1. NaCl-type cadmium telluride, -2.25% strain applied along the [110] axis: r2SCAN volume per atom 27.9 Å³/atom [experimental value: unstrained CdTe (F-43m): volume 34.01 Å³/atom (diffraction)]
2. GaBSb$_{2}$ in #156: PBEsol volume per atom 22.9 Å³/atom